Compound	Symmetry	System	Theory	Remark	Result	lab value
monoclinic Sn<sub>2</sub>PtS<sub>3</sub>Se<sub>3</sub>	Cm, monoclinic	+2% biaxial strain parallel to (001)	DFT-LDA	doubtful: it relaxed to a cell whose proportions differ from the given one's by over 8%	energy relative to the unstrained cell 5.841 meV/atom; mean in-plane stress, positive in tension 2.204 GPa	-
black P	Cmce	-0.75% uniaxial strain along [100]	SCAN+rVV10	-	volume 19.6 Å³ per atom	unstrained P (Cmce): volume = 19.03 Å³/atom (293 K, diffraction)
rhombohedral Pb<sub>3</sub>Hg<sub>2</sub>S<sub>3</sub>Te<sub>2</sub>	R3m, rhombohedral	-	DFT-LDA	-	computed band gap 0.00 eV	-
Lu4Ti2MgZnN2	I4/mmm	-	DFT (PBEsol)	-	formation energy -0.79 eV per atom	-
rock-salt MgTe	-	-	r2SCAN meta-GGA	-	volume 26.3 Å³ per atom	MgTe (P63mc): volume = 32.42 Å³/atom (diffraction)
rhombohedral AlBN<sub>2</sub>	R3m, rhombohedral	P = 1.5 GPa	r2SCAN meta-GGA	-	lowest optical phonon at the zone centre (negative if imaginary) 317.3 cm⁻¹; mean lattice thermal conductivity at 300 K 26.18 W/(m K); lattice thermal conductivity across the c axis at 300 K 20.53 W/(m K); mean lattice thermal conductivity at 300 K with a single isotope of each element 26.46 W/(m K)	-
monoclinic Rb<sub>2</sub>HfCl<sub>2</sub>Br<sub>4</sub>	C2/m, monoclinic	-	PET-MAD-S 1.6+D3(BJ) (machine-learned potential)	-	volume 31.4 Å³ per atom	-
hexagonal PtAg<sub>5</sub>	P-62m, hexagonal	-	DFT (PBEsol)	-	density of states within about 0.2 eV of the Fermi level 0.296 states/eV per atom; shear modulus (Hill average) 40.69 GPa; Young's modulus (Hill average) 111.3 GPa; elastic constant C11 198.2 GPa; elastic constant C12 123.8 GPa; elastic constant C13 96.79 GPa	-
monoclinic Cd<sub>2</sub>Sb<sub>2</sub>O<sub>7</sub>	C2/m, monoclinic	-	Hartree-Fock	-	bulk modulus 99 GPa	-
C54 RuAl<sub>2</sub>	-	+1.5% strain along the [010] axis, no transverse cell relaxation	HSE06 hybrid DFT	-	computed band gap 0.58 eV	unstrained RuAl2 (Fddd): band gap = 0.3 eV (polycrystal, 95% dense, Arrhenius fit of resistivity above 500 K)
rhombohedral BaMg<sub>2</sub>Pt	R3m, rhombohedral	-	DFT (PBEsol)	without LO-TO splitting	highest zone-center phonon frequency 308 cm⁻¹	-
trigonal Sc<sub>3</sub>C<sub>2</sub>	P-3m1, trigonal	-	r²SCAN+rVV10	-	volume 16.5 Å³ per atom	-
tetragonal CaCuTeF	P4/nmm, tetragonal	-	SevenNet-0 (machine-learned potential)	-	lowest optical phonon at the zone centre (negative if imaginary) 20.41 cm⁻¹	-
rhombohedral ZnSe	R3m, rhombohedral	+1% biaxial strain parallel to (0001)	r2SCAN meta-GGA	-	energy relative to the unstrained cell 1.881 meV/atom; mean in-plane stress, positive in tension 1.305 GPa	-
tetragonal In<sub>3</sub>Ga<sub>2</sub>P<sub>5</sub>	I-4m2, tetragonal	-	PET-OMAD-S (machine-learned potential)	-	volume 23.2 Å³ per atom	-
monoclinic Ge<sub>2</sub>S<sub>3</sub>Se	Pm, monoclinic	-2% biaxial strain parallel to (100)	r²SCAN+rVV10	-	longest distance from Ge to its first shell of neighbours 2.498 Å; strain normal to the (100) plane 1.250 %	-
trigonal CsPtO<sub>6</sub>I	P312, trigonal	-	WC	doubtful	mean electron effective mass 1.66 electron masses	-
trigonal CaAl<sub>2</sub>C<sub>2</sub>	P-3m1, trigonal	-	DFT (PBEsol)	-	mean electron effective mass 0.38 electron masses	-
Nb3Mo3AgAl	Pmm2	-	PET-OMat-S (machine-learned potential)	without LO-TO splitting	highest zone-center phonon frequency 320 cm⁻¹	-
tetragonal ZrTa<sub>2</sub>Ti<sub>3</sub>	P4/mmm, tetragonal	-	HSE03	-	computed band gap 0.00 eV	-
rhombohedral SnGeSeTe	R3m, rhombohedral	+3% (0001) biaxial strain, out-of-plane dimension fixed	HSE06 hybrid DFT	-	computed smallest direct gap 0.888 eV	-
orthorhombic V<sub>2</sub>Ag	Fmmm, orthorhombic	-	vdW-DF2	-	density of states within about 0.2 eV of the Fermi level 0.923 states/eV per atom; mean Fermi velocity 2.887 10⁵ m/s; Drude plasma energy (mean over directions) 4.544 eV; resistivity times mean free path, ρλ (mean over directions) 9.731 10⁻¹⁶ Ω m²	-
rhombohedral PdAlO<sub>2</sub>	R-3m, rhombohedral	-	mBEEF	-	volume 10.3 Å³ per atom	-
cubic LiZrIrSn	F-43m, cubic	-	DFT (PBEsol)	-	lowest optical phonon at the zone centre (negative if imaginary) 155.6 cm⁻¹; mean electronic relative permittivity 16.94; long-wavelength refractive index (mean over directions) 4.116; birefringence (extraordinary less ordinary index) 0.000	-